Computed values

When V7Pt (I4/mmm) is calculated with PBEsol, the cell volume per atom is 13.1 Å3/atom.

We ran PBEsol+D3(BJ) on KLi<sub>2</sub>Bi (Pmmn) and found that its cell volume per atom is 25.8 Å3/atom.

Measurements on Bi2S3 (Pnma) find a volume of 25.36 Å³/atom (diffraction). When Bi2S3 (R-3c) is calculated with MACE-MPA-0+D3(BJ) (machine-learned potential), the cell volume per atom is 27.1 Å3/atom.

We ran HSE06 on Ba<sub>2</sub>NbS<sub>2</sub>Se<sub>2</sub> (I4/mmm) and found that its cell volume per atom is 27.1 Å3/atom.

We ran r²SCAN on RhIn<sub>2</sub> (Fm-3m) and found that its cell volume per atom is 21.0 Å3/atom.

As measured, GeSe (Pnma) has a volume of 22.91 Å³/atom (diffraction). We ran rVV10 on GeSe (germanium(II) selenide) (R-3m) and found that its cell volume per atom is 25.3 Å3/atom.

When Nb2Mo2SSe7 (P3m1) is calculated with r2SCAN+rVV10, the cell volume per atom is 21.1 Å3/atom.

When ZrSn<sub>2</sub>S<sub>4</sub>Se<sub>2</sub> (P3m1) (at 1 GPa) is calculated with PET-OMat-S+D3(BJ) (machine-learned potential), the cell volume per atom is 22.6 Å3/atom.

When ZrSc<sub>7</sub>Sn<sub>4</sub> (I-42m) is calculated with HSE06, the cell volume per atom is 23.7 Å3/atom.

We ran HSE06 on Cs<sub>4</sub>Zn<sub>4</sub>AsP<sub>3</sub> (Imm2) and found that its cell volume per atom is 29.4 Å3/atom.

When Ni<sub>2</sub>Ge (dinickel germanide) (P6<sub>3</sub>/mmc) ((0001) plane strained biaxially by -1%) is calculated with PBEsol, the cell volume per atom is 11.3 Å3/atom.

When P3N5 (Imm2) is measured, the volume is 9.25 Å³/atom (diffraction). When γ-phosphorus(V) nitride is calculated with PET-MAD-S 1.6 (machine-learned potential), the cell volume per atom is 9.4 Å3/atom.

When Ca<sub>2</sub>Cu<sub>2</sub>AsSb (P-6m2) ((10-10) plane strained biaxially by -1.2%) is calculated with PBEsol, the cell volume per atom is 20.6 Å3/atom.

When RbHS (rubidium bisulfide) (Cmcm) (at 3 GPa) is calculated with r²SCAN, the cell volume per atom is 21.6 Å3/atom.

We ran r2SCAN+rVV10 on Al<sub>4</sub>As<sub>3</sub>Sb (Pmm2) ((001) plane strained biaxially by +1%) and found that its cell volume per atom is 24.5 Å3/atom.

In experiments on unstrained Pb2O3 (P21/c), the volume is 15.28 Å³/atom (diffraction). We ran SevenNet-l3i5 (machine-learned potential) on Pb<sub>2</sub>O<sub>3</sub> (dilead trioxide) (P2<sub>1</sub>/c) (+2% strain applied along the [100] axis) and found that its cell volume per atom is 16.5 Å3/atom.

When Cs<sub>3</sub>NbO<sub>4</sub> (Imm2) is calculated with r²SCAN, the cell volume per atom is 26.2 Å3/atom.

When Mg<sub>2</sub>CdZn<sub>2</sub>Te<sub>5</sub> (I-4m2) is calculated with LDA, the cell volume per atom is 30.8 Å3/atom.

We ran r²SCAN on CaAuInGa (C2/m) (at 1.5 GPa) and found that its cell volume per atom is 21.1 Å3/atom.

When CsSrSb<sub>2</sub>As<sub>2</sub> (Pm) is calculated with PBEsol, the cell volume per atom is 31.9 Å3/atom.

When PbSnSSe (P2/m) is calculated with HSE06, the cell volume per atom is 27.1 Å3/atom.

We ran PBEsol on Ba5Sb4O15 (P-3m1) and found that its cell volume per atom is 14.3 Å3/atom.

We ran PBEsol on Sr<sub>2</sub>MgN<sub>6</sub>C<sub>6</sub>O<sub>6</sub> (R-3) and found that its cell volume per atom is 10.5 Å3/atom.

We ran HSE06 on PtRhCuAl (P4<sub>2</sub>/mmc) and found that its cell volume per atom is 13.3 Å3/atom.